DFT results

K4CuNiS4 (space group I222) was studied in r2SCAN, where its highest magnetic moment on any atom equals 1.46 μB, its net magnetization equals 0.00 T and its energy of the lowest non-ferromagnetic order relative to the ferromagnetic state equals -10 meV per magnetic atom.
Within r²SCAN+rVV10, CuCl₂ (space group #122) is found to have a highest magnetic moment on any atom of 0.53 μB, a net magnetization of 0.00 T and an energy of the lowest non-ferromagnetic order relative to the ferromagnetic state of -13 meV per magnetic atom. As measured, CuCl2 (monoclinic layered, C2/m) has an ordered moment of 0.5 μB (for Cu, 2 K, neutron powder diffraction).
Within r2SCAN, AgFeSe₂ (space group #26) is found to have a highest magnetic moment on any atom of 3.44 μB, a net magnetization of 0.00 T and an energy of the lowest non-ferromagnetic order relative to the ferromagnetic state of -436.8 meV per magnetic atom.
Within PBE, MnCo3C (space group Pm-3m) is found to have a highest magnetic moment on any atom of 3.71 μB, a net magnetization of 1.39 T, a magnitude of the spin polarisation P at the Fermi energy of 15 % and an energy of the lowest non-ferromagnetic order relative to the ferromagnetic state of 47 meV per magnetic atom.